First-principles data

Formula  Space group  Case  Method  Remark  Volume [Å³/atom]  measured
BaCaTe2  R3m  -  DFT-PBEsol  -  36  -
MoS₄W  P6̄m2  -  r²SCAN+D3(BJ)  -  18  -
InGa3Sb4  R3m  -  CAM-B3LYP  -  30  -
AsBiHf  P4/nmm  -  DFT (LDA)  -  23  -
Al₂Ga₂In₃P₇  Imm2  -  GFN1-xTB (tight binding)  -  23  -
B₂Co₃Sc  P6/mmm  uniaxially strained by +2% along [112̄0]  DFT-PBEsol  -  10  unstrained B2Co3Sc (P6/mmm): volume = 10.27 Å³/atom (diffraction)
AlN₂Sc  R3̄m  uniaxially strained by -2.4% along [112̄0]  SCAN+rVV10  -  10  -
Cu₂O₄PbZn  C2/m  -  DFT-r2SCAN  -  13  -
S₂Se₄WZr₂  P3m1  -  r²SCAN+rVV10  -  23  -
TiMoCN  R-3m  -  PET-OMAD-S (machine-learned potential)  -  10  -
O₁₂Ti₆W  R3̄  -  MACE-MPA-0 (machine-learned potential)  -  11  -
Pt₃Se₁₀SnZr  P3m1  P = 6 GPa  optB88-vdW  -  21  -
CsCuK₄O₂Se  P4/mmm  uniaxially strained by -0.75% along [001]  DFT-PBEsol  -  28  -
Cs₂Mg₂S₄Sr  C2/m  -  MACE-MPA-0+D3(BJ) (machine-learned potential)  -  29  -
NbPSi  P4/nmm  -  PET-MAD-S 1.6 (machine-learned potential)  -  15  -
cadmium germanium nitride (CdGeN₂)  R3m  -  r²SCAN+D3(BJ)  -  13  -
4H-SiC  P63mc  -  AM05  -  10  SiC (R3m): volume = 10.35 Å³/atom (diffraction)
Si3C  Pmn21  -  DFT-r2SCAN  -  15  -
Mg₅SeZn  P4/mmm  -  DFT-HSE06  -  22  -
CaMg₃Se₄  Cm  P = 1 GPa  DFT-r2SCAN  -  26  -
CGe₂Si  R3m  -  GAM  -  17  -
rock-salt nickel oxide  -  -  r²SCAN+rVV10  not the ground state  9  volume = 9.11 Å³/atom (diffraction)
Rb2Li2MgZnSe4  C222  -  PBEsol+D3(BJ)  -  23  -
AlCo₃GaSr  P6₃/mmc  -  DFT-HSE06  doubtful  18  -